B1 N2 Sb1 (space group P3m1) by DFT (PBEsol) -> mean atomic volume 10.6 A^3/atom
SnGe2O3 (space group P4/mmm) by DFT (r2SCAN) -> mean atomic volume 13.8 A^3/atom
W3MoO12 (space group P4), -2% biaxial strain in the (001) plane by PET-OMAD-S (machine-learned potential) -> mean atomic volume 13.2 A^3/atom
Hf1 S3 Se3 Sn2 (space group Cm) by rev-vdW-DF2 -> formation enthalpy -0.75 eV per atom
zinc-blende GaP (space group F-43m), +1.5% shear strain between [110] and [001] by DFT (PBEsol) (remark: without LO-TO splitting) -> highest phonon wavenumber at q = 0 (without LO–TO splitting) 359 cm⁻¹; vs observed: unstrained GaP (zinc blende, F-43m): highest zone-centre phonon 367 cm⁻¹ (Raman spectroscopy)
Ga1 In3 P4 (space group P-4m2), -1.6% biaxial strain in the (001) plane by PBE+D3(BJ)+SOC -> theoretical E_g^dir 0.738 eV; vs observed: In0.75Ga0.25P (P63mc): band gap 1.6 eV (nanostructure, 10 K, photoluminescence assigned to band-to-band emission)
Ge1 O6 Si2 (space group C222) by DFT (PBEsol) -> formation enthalpy -2.25 eV per atom
K1 La1 O6 Zr2 (space group Amm2) by DFT (PBEsol) (remark: doubtful) -> conduction-band effective mass 0.70 m_e
Hf1 N2 V1 (space group Pmmm), -0.75% biaxial strain in the (001) plane by SevenNet-0 (machine-learned potential) -> mean atomic volume 10.4 A^3/atom
cuprostibite (dicopper antimonide) by DFT (LDA) -> near-Fermi-level density of states (DOS, window half-width ≈ 0.2 eV) 0.276 states/eV per atom
L10 IrMn (space group P4/mmm), +2.4% biaxial strain in the (110) plane, other dimensions held by DFT (PBE) -> average nearest-neighbor distance 2.662 angstrom, distance from manganese to the closest atom in its first coordination shell 2.662 angstrom, maximum distance from Mn to its first-shell neighbors 2.742 angstrom
Mo1 Re1 S2 Te2 (space group P3m1), +0.8% uniaxial strain along [0001] by PBE+D3(BJ) -> average lateral strain -0.095 %
Au1 Co2 In2 (space group P3m1) by PET-OMat-S (machine-learned potential) -> formation enthalpy 0.09 eV per atom
beta-quartz GeO2 (space group P6222) by mBJ -> conduction-band effective mass 0.47 m_e
In1 Sb1 Se2 Te1 (space group R3m), -1% biaxial strain in the (0001) plane by PBE+D3(BJ) -> mean atomic volume 27.3 A^3/atom
gallium(III) arsenide (GaAs) (space group P6_3/mmc) by rev-vdW-DF2 -> avg. Fermi velocity v_F 3.857 10⁵ m/s